Calculated properties

crystal	symmetry	system	functional	remark	result	observed
Ti3MoN2	Imm2, no. 44	ε = +3% along [001], all other strain components zero	DFT (r2SCAN)	-	calculated band gap 0.00 eV	-
IrPt2NiSi4	Pm	+1.5% biaxial strain in the (100) plane, other dimensions held	MACE-MPA-0 (machine-learned potential)	-	energy relative to the unstrained cell 7.677 meV/atom; mean in-plane stress, positive in tension 5.474 GPa	-
TaMo3S5Se3	P3m1	+1% biaxial strain in the (0001) plane	rev-vdW-DF2	-	volume 19.5 Å³ per atom	-
ZrNiCu	P-62m, no. 189	-	DFT (PBEsol)	-	density of states within about 0.2 eV of the Fermi level 0.753 states/eV per atom	-
BaSrZr2O6	Amm2, no. 38	-	DFT (r2SCAN)	doubtful: this method may have relaxed the cell to another structure than the given one	volume 14.6 Å³ per atom	-
ordered GaP0.625As0.375	Pm, no. 6	under biaxial strain of +0.5% in the (100) plane	revPBE	-	volume 22.8 Å³ per atom	-
TaWMoP3	P3m1	-	MACE-MPA-0 (machine-learned potential)	-	volume 14.6 Å³ per atom	-
Fe2Co3Pt3	P-4m2	-	AM05	-	volume 12.5 Å³ per atom	-
c-zirconium dioxide	-	2.5 GPa	WC	-	calculated smallest direct gap 3.688 eV	ZrO2 (monoclinic, P21/c) at ambient pressure: smallest direct gap = 5.3 eV (electron energy loss spectroscopy)
ordered FeSn0.25Si0.75	R3, no. 146	-0.5% strain applied along the [0001] axis	SevenNet-0 (machine-learned potential)	-	volume 12.5 Å³ per atom	-
Pb2HfTiO6	P4mm, no. 99	under biaxial strain of -0.75% in the (100) plane	r2SCANh	-	calculated band gap 3.53 eV	-
Fe2Co3Ni3	P4mm, no. 99	+4.5% (110) biaxial strain, out-of-plane dimension fixed	DFT (PBEsol)	-	mean distance to the nearest neighbour 2.464 Å; shortest distance from Ni to its first shell of neighbours 2.464 Å; longest distance from Ni to its first shell of neighbours 2.575 Å	-
CdSn3S2Se2	R-3m, no. 166	+1% (0001) biaxial strain, out-of-plane dimension fixed	DFT (LDA)	-	energy relative to the unstrained cell 1.314 meV/atom; mean in-plane stress, positive in tension 1.473 GPa	-
BaSrHfZrO6	P2/m, no. 10	6 GPa	DFT (PBE)	-	hole mass (harmonic mean over directions) 1.259 m_e	-
InSbS4	Cmmm	-	DFT (r2SCAN)	-	volume 23.8 Å³ per atom	-
α-quartz BeF2	P3121	-	GW (G₀W₀@PBEsol)	-	calculated band gap 12.82 eV	-
double perovskite Sr2AlSbO6	-	-	PBE+D4	doubtful	hole mass (harmonic mean over directions) 0.964 m_e	-
PtPdSi2	Pm, no. 6	-	PET-OMat-S (machine-learned potential)	-	formation energy -0.60 eV per atom	-
PbGeSSe	Pmn21	-	DFT (PBEsol)	-	volume 23.9 Å³ per atom	-
Ge2SbAsTe5	P3m1, no. 156	under biaxial strain of -0.75% in the (0001) plane	LDA+SOC	doubtful: the gap is so narrow that the bands may be crossed or inverted	calculated band gap 0.03 eV	-
Au2Ta2P3Cl3	Amm2, no. 38	-	WC	-	formation energy -0.48 eV per atom	-
bcc gold	-	-	EAM (force field)	-	volume 17.3 Å³ per atom	Au (Fm-3m): volume = 16.96 Å³/atom (diffraction)
Fe2CoPt	Pmmm, no. 47	-	DFT (PBEsol)	-	density of states within about 0.2 eV of the Fermi level 1.082 states/eV per atom; mean Fermi velocity 2.954 10⁵ m/s; spin polarisation near the Fermi level -53.41 %; largest spin moment on one atom 2.660 μB	-
AlSb	I-4m2	-	DFT (LDA)	doubtful: it includes the strain energy of another functional's geometry	energy relative to the zinc blende structure 189.9 meV/atom	-
Ti4Co7Ge6	Im-3m, no. 229	-1% strain applied along the [111] axis	PET-MAD-S 1.6 (machine-learned potential)	-	energy relative to the unstrained cell 1.105 meV/atom; uniaxial stress, positive in tension -2.788 GPa	-
LuGa2AlO6	R3, no. 146	-	SevenNet-0 (machine-learned potential)	-	elastic constant C44 72.20 GPa; Poisson's ratio (Hill average) 0.315; longitudinal speed of sound in a polycrystal 6.384 km/s; transverse speed of sound in a polycrystal 3.315 km/s; elastic Debye temperature 505.0 K	-
Sn5SeTe4	I4/mmm	-	MACE-MPA-0 (machine-learned potential)	-	bulk modulus 38 GPa	-
ScHf2Nb	Pmm2, no. 25	under biaxial strain of -3% in the (001) plane	DFT (PBEsol)	-	volume 20.1 Å³ per atom	-
B2 LiMg	Pm-3m	at 3 GPa	DFT (PBE)	without LO-TO splitting	highest zone-center phonon frequency 355 cm⁻¹	-
NbSiC2	P63mc	-	rSCAN	-	density of states within about 0.2 eV of the Fermi level 0.392 states/eV per atom	-
Hf5SiN8	F-43m, no. 216	-	DFT (PBE)	-	mean electron effective mass 1.17 electron masses	-
rock-salt scandium mononitride	Fm-3m, no. 225	-	r2SCAN+rVV10	-	shear modulus (Hill average) 172.7 GPa; Young's modulus (Hill average) 409.6 GPa; elastic constant C11 432.2 GPa; elastic constant C12 110.3 GPa; elastic constant C44 180.9 GPa	-